DFT results

crystal & symmetry & functional & ΔEf [eV per atom] & lab value \\
\hline
TaNi3Li3O7 & R3 & r2SCAN+U+rVV10 & -2.08 & - \\
aluminum tetraoxycarbide & Cmc21 & r²SCAN & -2.51 & formation enthalpy = -2303 kJ/mol, or -2.652 eV/atom (powder, 298.15 K, vapour pressure measurements) \\
Pd4AgTl3 & P4/mmm & r²SCAN & -0.15 & - \\
Sn8Al11Cd8As27 & I-4m2 & r2SCAN+rVV10 & -0.31 & - \\